Compound, Symmetry, System, Theory, Remark, Result, observed
Na3Sn2ClF6, R-3c, on the r2SCAN structure, an optimally tuned hybrid with spin-orbit coupling, -, calculated least direct gap 6.07 eV, -
YInO3, "P63cm, #185", -, HSE06+D3, -, static permittivity 12, "static permittivity = 10 (hexagonal, 298 K, impedance analysis)"
franklinite (ZnFe2O4), -, -, r2SCAN+D3, the highest of several; with HSE06's ε∞, LO phonon at Γ 661 cm⁻¹, -
MnP-type NiSi, "Pnma, #62", -, rev-vdW-DF2, -, isotropic shear modulus 82.3 GPa; isotropic Young's modulus 212 GPa; isotropic Poisson's ratio 0.291; elastic constant C11 270 GPa; elastic constant C12 163 GPa; elastic constant C13 96.3 GPa, NiSi (Pnma): Young's modulus = 132 GPa (average in polycrystalline thin film)
WAl4, Cm, -, LDA, -, lattice constant a 5.204 Å; lattice constant b 17.553 Å; lattice constant c 5.167 Å; cell angle β 99.92 degrees, -
α-Ti, "P63/mmc, #194", -, vdW-DF3-opt2, -, longitudinal speed of sound 6.17 km/s; transverse speed of sound 3.14 km/s; Debye temperature 408 K, "longitudinal speed of sound = 6.3 km/s, transverse speed of sound = 3.12 km/s (commercially pure), Debye temperature = 420 K (low-temperature value)"
YbCd6, "I23, #197", -, PBE+D3, -, lattice constant a 15.504 Å, a = 15.638 Å (diffraction)
SbO2, Pna21, -, RPBE, -, energy of formation -1.1 eV/atom, "formation enthalpy = -214 kcal/mol for Sb2O4 (orthorhombic, 298 K)"
tetragonal MgF2, -, on the r2SCAN structure, DD-RSH-CAM, -, calculated band gap 14.2 eV, optical gap = 11.8 eV (single crystal)
K2CuGa3Se6, "C2/c, #15", -, r2SCAN, -, cohesive energy 3.40 eV per atom, -
rocksalt SrTe, "Fm-3m, #225", -, HSEsol, -, volume 36 Å³/atom, -
tolbachite (CuCl2), "C2/m, #12", -, HSE06+D3, -, volume 21 Å³/atom, volume = 21.92 Å³/atom (diffraction)
half-Heusler LaPdBi, -, -, r2SCAN, -, isotropic shear modulus 34.6 GPa; isotropic Young's modulus 90.0 GPa; isotropic Poisson's ratio 0.301; elastic constant C11 133 GPa; elastic constant C12 46.5 GPa; elastic constant C13 46.5 GPa, "Young's modulus = 83 GPa (half-Heusler, polycrystal, spark plasma sintered, PEM)"
Cr3Ir, "Pm-3n, #223", -, vdW-DF-cx, -, spin moment of Cr 0.69 μB, -
Y2Fe14B, "P42/mnm, #136", -, RPBE, -, longitudinal speed of sound 5.73 km/s; transverse speed of sound 3.19 km/s; Debye temperature 441 K, Debye temperature = 429 K (298 K)
CsB3O5, "P212121, #19", -, revPBE, -, lattice constant a 6.303 Å; lattice constant b 8.668 Å; lattice constant c 10.171 Å, "a = 6.213, b = 8.521, c = 9.17 Å (diffraction, on the paper's own axes)"
CoS2, Pa-3, -, BLYP, -, bulk modulus 97 GPa, "bulk modulus = 118.3 GPa (cattierite, single crystal, isothermal, linear P-V fit to 3.6 GPa, static compression)"
yttrium gallium garnet (Y3Ga5O12), -, -, PBE0, "of the electrons alone, at long wavelengths", refractive index 1.91; birefringence 0.000, "refractive index = 1.93 (single crystal, at 633 nm)"
chalcopyrite AgFeSe2, -, -, revPBE+D3, -, volume 23 Å³/atom, -
α-Zn3P2, -, -, HSE06, -, volume 19 Å³/atom, volume = 18.59 Å³/atom (diffraction)
zincblende BN, -, -, r2SCAN0, -, bulk modulus 414 GPa, bulk modulus = 377 GPa (c-BN)
CrB-type NiB, -, -, vdW-DF-cx, -, lattice constant a 2.912 Å; lattice constant b 7.334 Å; lattice constant c 2.978 Å, "a = 2.925, b = 7.396, c = 2.966 Å (diffraction, on the paper's own axes)"
beta-Ga2Se3, -, on the r2SCAN structure, "G0W0 and the Wannier-Mott model, for the lowest exciton, which may be dark or indirect", with the binding by the Wannier–Mott model, calculated optical gap 2.41 eV, "band gap = 1.96 eV (β, 300 K, indirect, electroabsorption)"
α-KLuW2O8, -, -, PBE+D3, -, energy of formation -2.6 eV/atom, -
EuMg2Sb2, "P-3m1, #164", -, r2SCAN+D3, -, energy of formation -0.9 eV/atom, -
hcp Er, -, -, revPBE, 4f moments left out, net moment 0.0 μB/atom, saturation moment per atom = 9.1 μB (low-temperature saturation magnetization)
hexagonal CuS, -, -, PBE, -, volume 17 Å³/atom, "volume = 16.96 Å³/atom (295 K, diffraction)"
Ba2EuSbO6, "Fm-3m, #225", -, r2SCAN0, -, calculated least direct gap 5.16 eV, -
Tl2Te, "C2/c, #15", -, r2SCAN+rVV10, -, lattice constant a 15.772 Å; lattice constant b 9.006 Å; lattice constant c 31.335 Å; cell angle β 100.61 degrees, -
Li2In2SiSe6, "Cc, #9", on the r2SCAN+rVV10 structure, QSGW, -, calculated band gap 3.5 eV, band gap = 2.54 eV (powder)
La2ZrS5, "Pnma, #62", -, optB86b-vdW, -, energy of formation -2.1 eV/atom, -
TaCl3, C2/m, -, PBE+D3, -, net moment 0.0 μB/atom, -